Computed values

Task: estimate the DFT-LDA result for tetragonal Ga4P2AsSb in P-42m.
Answer: formation enthalpy -0.26 eV per atom

Task: estimate the HSE12s result for tetragonal SrNiSi in P4/nmm.
Answer: min. optical phonon freq. at Γ (imag. as negative) 58.82 cm⁻¹

Q: What does r²SCAN give for Ca3AlO in Pm-3m (on the lattice of Ca3InO)?
A: The avg. NN distance rNN is 2.638 Å and the ⟨dNN⟩ (Al site, 12-fold coordination) is 3.445 Å.

Task: estimate the GGA-PBEsol result for tetragonal FePt2Ni in P4/mmm (uniaxially strained by -2.25% along [001]).
Answer: atomic volume 13.1 A^3/atom

Q: What does GGA-PBEsol give for orthorhombic IrCuIn2 in Pmmm (remark: without LO-TO splitting)?
A: The highest optical phonon frequency at Γ is 207 cm⁻¹.

Q: What does r2SCAN+D3(BJ)-ATM+SOC give for monoclinic Li2AcBSe3S in Cm?
A: The formation enthalpy is -1.42 eV per atom.

Q: What does GGA-PBEsol give for monoclinic Ca3MnC4 in C2/m?
A: The average DOS within approximately ±0.2 eV of the Fermi level is 0.397 states/eV per atom, the electron spin polarization in an energy window around EF is -42.36 %, the modulus of rigidity (Hill average) is 36.99 GPa, the Hill-averaged Young's modulus is 94.23 GPa, the highest spin magnetic moment among all atomic sites is 2.054 Bohr magnetons and the Poisson's ratio (Voigt–Reuss–Hill average) is 0.274.

Q: What does AM05 give for monoclinic PbNb2O6 in C2/m?
A: The atomic volume is 14.9 A^3/atom.
In the lab, PbNb2O6 (R3m) shows a volume of 13.62 Å³/atom (diffraction).

Q: What does AM05 give for orthorhombic In2B3P2Sb3 in Imm2 (remark: doubtful)?
A: The average DOS within approximately ±0.2 eV of the Fermi level is 0.190 states/eV per atom.

Task: estimate the HISS result for tetragonal NaCoO2 in P4/nmm (remark: not the ground state).
Answer: magnetic moment per atom 1.00 Bohr magnetons per atom

Task: estimate the r²SCAN result for trigonal BaCaCu2Zn2 in P-3m1 (remark: without LO-TO splitting).
Answer: highest optical phonon frequency at Γ 188 cm⁻¹

Task: estimate the r²SCAN result for hexagonal Ba2NiZnAs2 in P-6m2.
Answer: formation enthalpy -0.86 eV per atom